{"formula": "rhombohedral ordered YSc₀.₅In₀.₅N₂", "sg": "R3̄m", "xc": "PBE", "elastic stiffness constant C13 [GPa]": 82.66, "elastic stiffness constant C33 [GPa]": 323.5, "elastic stiffness constant C44 [GPa]": 83.51}
{"formula": "BiGa3N4", "sg": "Pm", "xc": "PET-MAD-S 1.6 (machine-learned potential)", "cell volume per atom [Å^3/atom]": 13}
{"formula": "trigonal TiTaNbC₃", "sg": "P3̄m1", "case": "P3̄m1-ordered, unlike-pair fraction 33%", "xc": "PBE", "remark": "doubtful: it includes the strain energy of another functional's geometry", "energy difference ΔE with respect to the P3m1 ordered configuration [meV per atom]": 0.340}
{"formula": "tetragonal HfO₂", "xc": "AM05", "calculated Eg^dir [eV]": 4.677, "experiment": "HfO2 (phase not stated): smallest direct gap = 5.9 eV"}
{"formula": "trigonal ordered Sn₀.₁₂₅Ge₀.₂₅Si₀.₆₂₅", "sg": "P3m1", "case": "biaxial ε∥ = -0.8%, (0001) plane", "xc": "GFN1-xTB (tight binding)", "DOS near EF (about ±0.2 eV) [states/eV per atom]": 0.117, "strain energy per atom [meV per atom]": 1.471, "mean in-plane stress σ∥ (positive = tensile) [GPa]": -1.217}
{"formula": "orthorhombic ordered W₀.₅Mo₀.₅", "sg": "Imma", "case": "uniaxial [010] strain of +2.4%", "xc": "WC", "DOS near EF (about ±0.2 eV) [states/eV per atom]": 0.542}
{"formula": "HfMo3N4", "sg": "P2/m", "case": "+6.75% shear strain between [001] and [010]", "xc": "MS2", "DOS near EF (about ±0.2 eV) [states/eV per atom]": 0.415}
{"formula": "LiFeS2", "sg": "P-3m1", "case": "+1.8% shear strain between [0001] and [1-100]", "xc": "PBE", "net spin moment [Bohr magnetons per atom]": 0.2}
{"formula": "monoclinic ordered Cd₀.₅Zn₀.₅Se₀.₇₅Te₀.₂₅", "sg": "Cm", "case": "biaxial ε∥ = -1.5%, (001) plane", "xc": "r²SCAN", "longest Zn bond length in the first coordination shell [Å]": 2.598, "out-of-plane strain normal to (001) [%]": 1.526}
{"formula": "orthorhombic Sn₂Si₂CGe₃", "sg": "Amm2", "xc": "PBEsol", "lattice parameter a [Å]": 3.940, "b lattice parameter [Å]": 7.746, "lattice constant c [Å]": 11.17, "crystal density [g cm⁻³]": 5.100, "mean nearest-neighbor separation [Å]": 2.259, "minimum first-shell distance around Sn [Å]": 2.367}
{"formula": "berndtite (SnS₂)", "sg": "P3̄m1", "xc": "PBE+D3(BJ)", "bulk modulus [GPa]": 36, "experiment": "bulk modulus = 29 GPa (berndtite, single crystal, isothermal, linear P-V fit to 5 GPa, static compression)"}
{"formula": "hexagonal BN", "sg": "P6̄m2", "case": "+3% biaxial strain in (0001), no Poisson relaxation", "xc": "rev-vdW-DF2", "calculated energy band gap [eV]": 4.1, "experiment": "unstrained BN (P-6m2): optical gap = 6.04 eV (deep-UV cryogenic micro-photoluminescence of the exciton)"}
{"formula": "CoNiO3", "sg": "R-3", "xc": "LDA", "net spin moment [Bohr magnetons per atom]": 0.0}
{"formula": "hexagonal LaPdIn", "sg": "P6̄2m", "xc": "PBE", "crystal density [g cm⁻³]": 8.121, "mean nearest-neighbor separation [Å]": 2.982, "lattice parameter a [Å]": 7.751, "lattice constant c [Å]": 4.246, "mean Pd-site bond distance (CN = 9) [Å]": 3.055, "experiment": "a = 7.738, c = 4.144 Å (hexagonal ZrNiAl-type, 300 K, powder XRD)"}
{"formula": "cubic AlP", "sg": "F4̄3m", "case": "in the unit cell of AlAs", "xc": "rSCAN", "calculated Eg^dir [eV]": 2.882, "experiment": "unstrained AlP (cubic, F-43m): smallest direct gap = 3.6 eV (4.2 K, at Γ point)"}
{"formula": "rhombohedral CuAlTi₂O₆", "sg": "R3", "case": "+2.4% biaxial strain in (0001), no Poisson relaxation", "xc": "r²SCAN", "mean nearest-neighbor separation [Å]": 1.921, "minimum first-shell distance around Al [Å]": 1.919, "longest Al bond length in the first coordination shell [Å]": 2.009}
{"formula": "BaSrHfSnO6", "sg": "Pmmm", "xc": "vdW-DF-cx", "calculated Eg^dir [eV]": 3.607}
{"formula": "monoclinic MnPS₃", "sg": "C2/m", "xc": "LDA", "calculated energy band gap [eV]": 1.0, "experiment": "band gap = 2.94 eV (layered MPS3 structure, 5 K, optical)"}
{"formula": "orthorhombic HfGeO₄", "sg": "Cmmm", "case": "biaxial ε∥ = +1%, (001) plane", "xc": "SevenNet-0 (machine-learned potential)", "cell volume per atom [Å^3/atom]": 11, "experiment": "unstrained HfGeO4 (I41/a): volume = 10.34 Å³/atom (diffraction)"}
{"formula": "CdSnAs2", "sg": "P-4m2", "xc": "PET-OMat-S (machine-learned potential)", "shear modulus (VRH average) [GPa]": 18.44, "polycrystalline Young's modulus (Hill) [GPa]": 48.47, "total-energy difference E − E_I4̄2d [meV per atom]": 14.78, "polycrystalline Poisson's ratio ν (Hill average)": 0.314, "speed of sound (longitudinal, polycrystalline) [km/s]": 3.568, "shear sound speed (polycrystalline) [km/s]": 1.857, "experiment": "CdSnAs2 (I-42d): Young's modulus = 75.3 GPa, transverse speed of sound = 2.06 km/s"}
{"formula": "cubic ordered Zr₀.₇₅Hf₀.₂₅", "sg": "Pm3̄m", "xc": "PBE", "lowest q = 0 optical phonon frequency ν_opt (minus sign if imaginary) [cm-1]": 98.56}
{"formula": "B1 ZnO", "xc": "PBEsol", "E_f [eV per atom]": -1.4, "experiment": "ZnO (wurtzite, P63mc): formation enthalpy = -83.17 kcal/mol"}
{"formula": "monoclinic ordered In₀.₇₅Al₀.₂₅N", "sg": "Pm", "xc": "PBEsol", "E_f [eV per atom]": -0.3}
{"formula": "Ni4B3", "sg": "C2/c", "case": "+3% biaxial strain in the (100) plane", "xc": "PBEsol", "calculated energy band gap [eV]": 0.0}